HSE06 predicts that Ge substituting for Bi (site 1 of 2) in La4Bi3Te (space group I4/mmm) (1 in 12) has a density of states within about 0.4 eV of the Fermi level of 0.238 states/eV per atom. HSE06 predicts that a (100)-oriented film of Ca-Cu-Cd compound CaCu9Cd2 (roughly 8 Å in thickness, outermost Cd sites occupied by Hg) has a work function of 4.34 eV. r²SCAN predicts that the point defect Ga_Cd in lead cadmium sulfide Pb5CdS6 (space group P-3m1, no. 164) (1 in every 4 substituted) has a lattice constant a of 4.154 Å, a lattice constant c of 20.40 Å, a mean distance from the doped site to its 6 nearest neighbours of 2.769 Å and a change in volume per atom of -0.334 %. PET-OMAD-S (machine-learned potential) predicts that the neutral point defect V_Y in Y-Rh-Pd compound Y2RhPd (space group P4/mmm, no. 123) (32-site supercell, all Δμ = 0 relative to the elemental phases) has a defect formation energy of 2.65 eV. r²SCAN predicts that the Rh-Ag-Zn compound RhAg2Zn5 (space group I4/mmm, no. 139) has an energy of formation of -0.19 eV per atom. GGA-PBEsol gives the hafnium zirconium nitride Hf4ZrN4 (space group I4/m, no. 87) a density of states within about 0.4 eV of the Fermi level of 0.375 states/eV per atom. GGA-PBEsol gives the (110) surface of Nb8Au (space group I4/mmm) (20.5 Å film) a work function of 4.65 eV. optB86b-vdW predicts that the zirconium nickel germanide Zr4Ni7Ge6 (space group Im-3m, no. 229) has a density of states within about 0.4 eV of the Fermi level of 0.771 states/eV per atom. LDA+U predicts that Sr2La2CoTe2O12 (space group R-3) has a hole mass (harmonic mean over directions) of 4.383 m_e and a largest spin moment on one atom of 2.746 μB. r2SCAN+rVV10 gives the neutral point defect Co_Ru (site 2 of 3) in Sc-Ru-Co compound Sc6Ru5Co (space group Immm, no. 71) (supercell of 24 atoms) a density of states within about 0.4 eV of the Fermi level of 0.741 states/eV per atom. In experiments on undoped SrSnO3 (Pnma), the band gap is 3.88 eV (powder, optical absorption edge). r2SCAN50 gives the point defect N_O (site 1 of 4) in strontium stannate (space group C2221, no. 20) (1 in every 24 substituted) (remark: doubtful) a computed widest gap near the Fermi level of 5.512 eV. PET-OMat-S (machine-learned potential) gives the neutral point defect V_Al (site 5 of 5) in Al5In2P5As2 (space group R3m, no. 160) (42-site supercell, all Δμ = 0 relative to the elemental phases) a defect formation energy of 4.78 eV.